Simulation summary

LuScAu [Pnma] by DFT (r2SCAN) → heat of formation -0.73 eV atom⁻¹
Cu$_3$SbS$_3$ [R3c] by DFT (r2SCAN) → heat of formation -0.26 eV atom⁻¹ [experimental value: Cu3SbS3 (P21/c): formation enthalpy -189.3 kJ/mol (powder, 298 K, EMF with solid electrolyte)]
MnCr2O6 [P42/mnm] by r²SCAN+rVV10 → heat of formation -2.17 eV atom⁻¹
NaLiMnO$_3$ [C2/m] by DFT (r2SCAN) → heat of formation -2.12 eV atom⁻¹
copper germanium selenide [Cc] by DFT (r2SCAN) → heat of formation -0.29 eV atom⁻¹ [experimental value: formation enthalpy -173.9 kJ/mol (powder, 298 K, EMF with a solid Cu+ electrolyte)]
Nb2Br7F3 [C2] by r²SCAN+rVV10 → heat of formation -1.70 eV atom⁻¹
CoAl3 [P42/mnm] by DFT (PBE) → heat of formation -0.39 eV atom⁻¹ [experimental value: CoAl3 (phase not stated): formation enthalpy -36.4 kcal/mol (298 K)]
FePtSn [Amm2] by DFT (PBE) → heat of formation -0.13 eV atom⁻¹
monoclinic cobalt metagermanate by r²SCAN+rVV10 → heat of formation -1.58 eV atom⁻¹
Li2BaSi2N4 [P2/m] by hybrid DFT (HSE06) → heat of formation -1.00 eV atom⁻¹
H$_4$S$_3$Br$_2$ [C2] by rev-vdW-DF2 → heat of formation -0.07 eV atom⁻¹
NaNH2 [I-4] by DFT (r2SCAN) → heat of formation -0.41 eV atom⁻¹ [experimental value: NaNH2 (Fddd): formation enthalpy -28.4 kcal/mol, or -0.308 eV/atom (298 K)]